trigonal MgRhF6 (P3, #143) by DFT (r2SCAN) -> calculated VBM–CBM gap 0.00 eV
monoclinic La8Pd2Se2S3O (C2/m, #12), at a pressure of 3 GPa by DFT (r2SCAN) -> calculated VBM–CBM gap 0.00 eV
alpha-cristobalite SiO2 by hybrid DFT (HSE06) -> calculated VBM–CBM gap 7.34 eV [measured: SiO2 (quartz, P3121): band gap = 9.0 eV (approximate)]
monoclinic C5H3Cl2HgI2As (C2/c, #15) by r²SCAN+D3(BJ) -> calculated VBM–CBM gap 2.24 eV
rhombohedral ZrTiV3Pt (R3m, #160) by hybrid DFT (HSE06) -> calculated VBM–CBM gap 0.00 eV
Au2ZnGeSe4 (Pmn21) by GW (G0W0 from r²SCAN) -> calculated VBM–CBM gap 1.38 eV
monoclinic Hf3Si3N8 (C2, #5), +1% (001) biaxial strain by HSE06@PBE -> calculated VBM–CBM gap 3.14 eV
trigonal PbHgS2 (P3m1, #156) by DFT (r2SCAN) (remark: doubtful) -> calculated VBM–CBM gap 0.95 eV
rhombohedral HgGa4As4S (R3m, #160), +1.2% (10-10) biaxial strain by hybrid DFT (HSE06) -> calculated VBM–CBM gap 0.93 eV
monoclinic AgTeO3 (P2_1/m, #11) by DFT-LDA -> calculated VBM–CBM gap 0.98 eV
tetragonal CaCu6As2 (P4/mmm, #123) by mBEEF -> calculated VBM–CBM gap 0.00 eV
SrAu2Ga2 (P4/nmm) by hybrid DFT (HSE06) -> calculated VBM–CBM gap 0.00 eV
triclinic C3H5N9 (P-1, #2), -3% (001) biaxial strain by r²SCAN+D3(BJ) -> calculated VBM–CBM gap 3.54 eV
BaPdBi2 (Cmcm) by HISS -> calculated VBM–CBM gap 0.00 eV
PbSn2Se3 (Immm), +1.5% biaxial strain in the (001) plane by DFT (r2SCAN) -> calculated VBM–CBM gap 0.00 eV
chalcopyrite AgAlSe2, +1% strain along the [001] axis, no transverse cell relaxation by DFT (r2SCAN) -> calculated VBM–CBM gap 1.74 eV [measured: unstrained AgAlSe2 (chalcopyrite, I-42d): band gap = 2.55 eV]
cubic NbVBr6 (Fm-3m, #225), at a pressure of 1 GPa by DFT (r2SCAN) -> calculated VBM–CBM gap 0.00 eV
monoclinic C4Cl6Ge2O4Ru (P2_1/c, #14), at a pressure of 2 GPa by HSEsol -> calculated VBM–CBM gap 4.29 eV
orthorhombic ordered PbSe0.75Te0.25 (Pmmm, #47) by hybrid DFT (HSE06) -> calculated VBM–CBM gap 0.51 eV
Ru2CuAl6 (C2/m), C2/m order by r²SCAN+SOC -> calculated VBM–CBM gap 0.00 eV
monoclinic MgAlInS2Te2 (C2, #5) by HSE06@PBE -> calculated VBM–CBM gap 2.19 eV
Fe4Co3NiB4 (Amm2) by PBEsol+DMFT -> calculated VBM–CBM gap 0.00 eV
tetragonal YScZnIn (P4/nmm, #129) by hybrid DFT (HSE06) -> calculated VBM–CBM gap 0.00 eV
triclinic GeH3F2NOS (P-1, #2), at a pressure of 0.5 GPa by DFT-LDA -> calculated VBM–CBM gap 5.28 eV
orthorhombic CrCu2 (Pnma, #62) by vdW-DF (remark: not the ground state; doubtful) -> calculated VBM–CBM gap 0.00 eV
tetragonal NaBaOH (P4/nmm, #129) by HLE16 -> calculated VBM–CBM gap 3.40 eV
Ti4Ir2Si3Ge (Imma) by HSE12+SOC -> calculated VBM–CBM gap 0.00 eV
hexagonal FeCo4Ni (P6/mmm, #191) by HISS -> calculated VBM–CBM gap 0.00 eV
IrIn4 (Im-3m) by HSEsol -> calculated VBM–CBM gap 0.00 eV
orthorhombic LaZrNO2 (Pmma, #51) by DFT (r2SCAN) -> calculated VBM–CBM gap 1.74 eV [measured: LaZrNO2 (Pnma): band gap = 2.8 eV]
trigonal Cs6OSe2 (P-3m1, #164) by r²SCAN0 -> calculated VBM–CBM gap 3.67 eV
rhombohedral Au2BiSe (R-3m, #166) by vdW-DF3-opt2 -> calculated VBM–CBM gap 0.00 eV